formula	symmetry	case	functional	remark	result	experimental value
BiZrO4	P-1	-	r2SCAN+rVV10	-	D<sub>calc</sub> 7.73 g/cm³; energy relative to competing phases 45 meV per atom; crystal binding energy relative to isolated atoms 5.73 eV per atom	-
Ga<sub>4</sub>CoSr (102)	Pmma	no spin	DFT-r2SCAN	-	electron work function 3.6 eV	-
cesium silver indium chloride double perovskite (210)	Fm-3m	-	DFT-r2SCAN	perhaps lowered by a distortion	surface energy σ 0.3 J/m^2	-
AlEuLaO<sub>4</sub>	I4mm	temperature: 300	DFT-HSE06	-	four-phonon scattering rate normalized to the total rate for heat-carrying phonons at 300 K (BTE at the HSE06 level) 6.5 %; phonon mean free path at 50% cumulative lattice thermal conductivity at 300 K (BTE, HSE06) 47.4 nm	-
ScAsS	P4/nmm	-	DFT-r2SCAN	-	heat of formation -1.5 eV per atom	-
InCu<sub>2</sub>S<sub>3</sub>	Fdd2	-	r2SCAN+rVV10	-	heat of formation -0.5 eV per atom	-
β-Si3N4	P63/m	-	DFT-r2SCAN	-	mean atomic volume 10 Å^3/atom	volume = 10.39 Å³/atom (200 K, diffraction)
MnRaPF	P4/nmm	-	DFT-r2SCAN	-	largest atom-resolved magnetic moment 3.90 μ_B; spontaneous magnetization 0.00 T; energy of the lowest non-ferromagnetic order relative to the ferromagnetic state -464 meV per magnetic atom	-
KTO (KTaO<sub>3</sub>)	Pm-3m	-	TASK	-	calculated min. direct gap minus E<sub>g</sub> (TASK mGGA) 0.64 eV	-
Zn<sub>2</sub>SiTe<sub>4</sub>	I-4	-	vdW-DF3-opt2	-	mean atomic volume 29 Å^3/atom	-
Tb6ScS8	Fm-3m	-	DFT-r2SCAN	-	lowest principal value of ρ<sub>e</sub>-ph at 300 K from the r2SCAN functional 29.47 μΩ·cm	-
Cu<sub>3</sub>Pd<sub>2</sub>Tb (10-11)	P6/mmm	-	DFT-r2SCAN	-	surface energy σ 1.6 J/m^2	-
chalcopyrite magnesium silicon arsenide	I-42d	-	HSE06, with r2SCAN's spin-orbit correction	-	calculated bandgap of the photodiode absorber 1.77 eV	-
Rh2In3	P-3m1	-	G0W0@r2SCAN	-	inelastic lifetime τ of 2 eV electrons in the G0W0 approximation 8.4 fs; electron inelastic mean free path λ at 2 eV in the G0W0 approximation 7.0 nm; electron inelastic mean free path λ at 5 eV in the G0W0 approximation 2.69 nm; τ<sub>h</sub> at 2 eV (G₀W₀) 3.5 fs; inelastic mean free path (IMFP) of 2 eV holes from G₀W₀ 0.8 nm	-
LaHgAl	C2/m	-	the Boltzmann equation for a metal (on r2SCAN's electron-phonon coupling, with PBEsol's spin-orbit correction)	-	electronic mean free path ℓ at T = 300 K from r²SCAN, with any spin–orbit coupling correction included 5.5 nm; resistivity due to phonon scattering at 300 K, calculated with the r2SCAN functional and any correction for spin-orbit interaction 63.42 μΩ·cm; line resistivity at 8 nm linewidth and 300 K (square cross-section, r2SCAN with any spin-orbit coupling correction) 84.4 μΩ·cm; electron momentum relaxation time at 300 K (Drude model) 11.2 fs; r2SCAN electrical resistivity anisotropy ratio (max/min, including any SOC correction) 1.99; phonon-limited resistivity at 300 K along the most conductive direction (r2SCAN, with any spin-orbit correction) 48.75 μΩ·cm	-
Nb3N2	R-3c	-	DFT-r2SCAN	-	bulk elastic modulus 287 GPa	-
Ga<sub>3</sub>Zn<sub>2</sub>Mg<sub>3</sub> (130)	Cmcm	-	DFT-r2SCAN	-	surface energy σ 0.8 J/m^2	-
Ac4GeSe3	I4/mmm	-	DFT-r2SCAN	-	D<sub>calc</sub> 7.76 g/cm³; energy relative to competing phases -3 meV per atom; crystal binding energy relative to isolated atoms 5.13 eV per atom; N(E<sub>F</sub>) 0.38 per eV per atom	-
AlZnSbTe	Pca2<sub>1</sub>	-	DFT-PBEsol	-	D<sub>calc</sub> 4.98 g/cm³; energy relative to competing phases 14 meV per atom	-
Sn<sub>2</sub>Sc<sub>6</sub>O	Fm-3m	-	DFT-r2SCAN	-	D<sub>calc</sub> 4.83 g/cm³; energy relative to competing phases 47 meV per atom; crystal binding energy relative to isolated atoms 4.83 eV per atom; N(E<sub>F</sub>) 0.53 per eV per atom	-
fcc copper	-	-	Meep, on r2SCAN	-	wire-grid polarizer extinction ratio at 193 nm 10.0 dB; WGP transmittance at 193 nm 23 %	-
Sc<sub>2</sub>MgO<sub>4</sub>	Cmce	-	DFT-HSE06	-	calculated bandgap energy 5.2 eV	-
In5P3S3	Cm	temperature: 300	Boltzmann equation in PET-MAD, on a structure that the potential relaxed and DFT didn't	-	ratio of coherences' conductivity κ<sub>C</sub> to total lattice thermal conductivity at 300 K (Boltzmann equation, machine-learned force field) 0.72 %; MLIP-BTE ratio of four-phonon to total scattering for heat-conducting modes at T = 300 K 10.1 %; thermal-conductivity-weighted median phonon mean free path at 300 K from the BTE with a machine-learning interatomic potential 239.0 nm; lattice contribution to the a-axis thermal conductivity at 300 K (MLFF + BTE) 10.06 W/mK; BTE-calculated LTC along the b axis at 300 K using a machine-learning force field (MLFF) 8.43 W/mK; MLIP-based BTE lattice thermal conductivity along c at 300 K 9.78 W/mK	-
InBa	Cmcm	-	anisotropic Eliashberg theory in r2SCAN	-	anisotropic Eliashberg T<sub>c</sub> (r2SCAN, with any spin-orbit correction) 0.0 K	-
ScSr<sub>2</sub>F<sub>7</sub> (102)	P2<sub>1</sub>/c	-	DFT-r2SCAN	-	IP 8.5 eV	-
VMn<sub>5</sub>O<sub>8</sub>	P-1	-	Boltzmann equation in r2SCAN+U	-	relative contribution of phonon coherences to the lattice thermal conductivity at 300 K (BTE, r2SCAN+U) 17.72 %; r2SCAN+U BTE mode-averaged phonon linewidth normalized by frequency at 300 K 3.22 %	-
AgAsCu2Te4	No. 82	(1 1 4) surface plane	DFT-r2SCAN	perhaps lowered by a distortion	surface energy σ 0.3 J/m^2	-
FeCu<sub>4</sub>Ge<sub>2</sub>S<sub>7</sub>	C2	-	DFT-r2SCAN	-	bulk elastic modulus 83 GPa	-
BeZnGe<sub>2</sub>N<sub>4</sub>	Pc	-	DFT-HSE06	-	calculated smallest direct gap 3.99 eV	-
Ga<sub>8</sub>CuSc<sub>2</sub> (112)	P4/mmm	-	DFT-r2SCAN	-	surface energy σ 0.9 J/m^2	-
Ru<sub>2</sub>Ba<sub>3</sub>O<sub>7</sub>	I4/mmm	-	DFT-r2SCAN	-	bulk elastic modulus 135 GPa	-
InMnSiO<sub>5</sub>	Pnnm	-	r2SCAN+U	-	modulus of rigidity (G) 46 GPa; E-modulus 120 GPa	-